First-principles data

Crystal & Space group & System & experimental value & Theory & Remark & Result \\
\hline
LuTi2TaO8 & I-4m2 & - & - & DD-r2SCANH & - & computed smallest direct gap 5.025 eV \\
Zr2InAl & P4/mmm & +0.5% (100) biaxial strain & - & PET-MAD-S 1.6 (machine-learned potential) & - & lowest optical phonon at the zone centre (negative if imaginary) 97.71 cm⁻¹ \\
CrB-type VB & Cmcm & -1.6% uniaxial strain along [010] & unstrained VB (Cmcm): volume 9.43 Å³/atom (diffraction) & PET-OMAD-S (machine-learned potential) & - & volume 8.8 Å³/atom \\
stannite CuZn2InS4 & - & +2.4% uniaxial deformation along [110], cell otherwise fixed & - & DFT (PBEsol) & - & computed smallest direct gap 0.662 eV \\
2H-SnS2 & - & pressurized to 4.5 GPa & - & DFT-LDA & - & volume 19.7 Å³/atom \\
LaTaO4 & Cmc21 & - & - & SOGGA & doubtful: it includes the strain energy of another functional's geometry & energy of formation -3.25 eV/atom \\
Ga4PAs2Sb & I-4 & - & - & DFT (PBEsol) & - & transverse speed of sound in a polycrystal 2.830 km/s; elastic Debye temperature 327.2 K \\
MgZnGeSiP4 & I-4 & - & - & AK13 & - & mean electron mass 0.61 m_e \\
CoRh & Amm2 & in the FeCo lattice & - & MACE-MPA-0 (machine-learned potential) & without LO-TO splitting & top optical phonon 308 cm-1 \\
ZrSn2S4Se2 & Cm & ε_biax = +1.5% in the (010) plane, all other strains zero & - & PET-OMat-S+D3(BJ) (machine-learned potential) & without LO-TO splitting & top optical phonon 316 cm-1 \\
Ag2HgSiS4 & Pmn2_1 & - & - & r2SCAN meta-GGA & - & computed band gap 0.94 eV \\
CdGaSbS & R3m & -1.6% biaxial strain in the (11-20) plane & - & HSE06 hybrid DFT & - & volume 26.7 Å³/atom \\
ZnInAsSe & R3m & - & - & MVS & - & hole mass (harmonic mean over directions) 0.249 m_e \\
CdTaN2 & I4_1/amd & - & - & HSE06 hybrid DFT & - & energy of formation -0.09 eV/atom \\
Mg3Ga2O6 & R3m & -0.8% (0001) biaxial strain & - & MACE-MPA-0 (machine-learned potential) & - & volume 11.4 Å³/atom \\
CaAl2Cu4 & I4/mmm & - & - & DFT (PBEsol) & - & phonon-limited resistivity at 300 K 9.7 μΩ cm \\
Y2ScInN4 & Cmmm & - & - & DFT (PBEsol) & - & mean electron mass 0.25 m_e \\
Li2HgSiTe4 & I-42m & - & - & HISS & - & mean electron mass 0.16 m_e \\
Na2CuBi & Cmcm & - & - & PET-MAD-S 1.6 (machine-learned potential) & - & energy of formation -0.26 eV/atom \\
ZnRhCuSi & F-43m & - & - & r2SCAN-L & - & volume 13.0 Å³/atom \\
beta1-Cu3Al & Fm-3m & +0.75% uniaxial strain along [111] & - & HSE06 hybrid DFT & - & lowest optical phonon at the zone centre (negative if imaginary) 148.5 cm⁻¹ \\
ScPdCu4 & F-43m & - & - & AM05 & - & energy of formation -0.34 eV/atom \\
Ga5P3Sb2 & R3m & - & - & HSE06 hybrid DFT & - & computed band gap 0.27 eV \\
CsKSe & P4_2/mmc & - & - & HSE06 hybrid DFT & - & volume 45.0 Å³/atom \\